Simulation summary

MgCu2GeSe3Te (No. 8) | DFT (r2SCAN) | calculated minimum vertical band gap: 0.394 eV
LuZn2SbSO5 (P1) | DFT-PBEsol (remark: doubtful) | low-frequency dielectric constant: 18.2
TiPt2S3Se3 (No. 156), ε_biax = -1.5% in the (0001) plane | rVV10 | V/N: 21.0 A^3/atom
PbSc2RuO6 (lead scandium ruthenium oxide) (No. 146) | optB88-vdW | net magnetization: 0.20 μB per atom
α-GeTe (R3m), +3% uniaxial strain along [11-20] | DFT (r2SCAN) | V/N: 28.2 A^3/atom; vs expt.: unstrained GeTe (Fm-3m): volume = 27.16 Å³/atom (diffraction)
Ti4PN2S (P-6m2) | DFT-PBEsol (remark: without LO-TO splitting) | highest-frequency Γ mode without LO–TO splitting: 578 1/cm
YTlSnI6 (yttrium thallium tin iodide) (No. 149) | BLYP | formation energy from the elements: -1.20 eV/atom
SnPbS2 (tin lead sulfide) (No. 6) | rev-vdW-DF2 | formation energy from the elements: -0.62 eV/atom
kawazulite (Bi2Te2Se), +3% strain along the [1-100] axis, no transverse cell relaxation | PET-OMat-S+D3(BJ) (machine-learned potential) | minimum optical phonon frequency ω_min at the Γ point (imaginary modes negative): 36.04 1/cm
Cd4ZnSeTe4 (R3m) | Stillinger-Weber (force field) | minimum optical phonon frequency ω_min at the Γ point (imaginary modes negative): 30.35 1/cm
VWN2 (P-62m) | revTPSS (remark: doubtful: it includes the strain energy of another functional's geometry) | formation energy from the elements: -0.78 eV/atom
Be3HgTe4 (beryllium mercury telluride) (No. 215), ε_biax = -3% in the (110) plane | hybrid DFT (HSE06) | calculated minimum vertical band gap: 1.526 eV
BaO2 (barium oxide) (No. 63), -3.6% strain along the [010] axis, no transverse cell relaxation | DFT-PBEsol | strain-induced change in total energy: 3.155 meV/atom | uniaxial stress (tension positive): -1.402 GPa
Na2PtI4Br2 (No. 2) | DD-r2SCANH | calculated electronic band gap: 2.18 eV
AgPCO (No. 11) | DFT (LDA) (remark: without LO-TO splitting) | highest-frequency Γ mode without LO–TO splitting: 1954 1/cm
CdZnGeS4 (No. 82) | vdW-DF-cx | mh* (harmonic average over directions): 0.402 m_e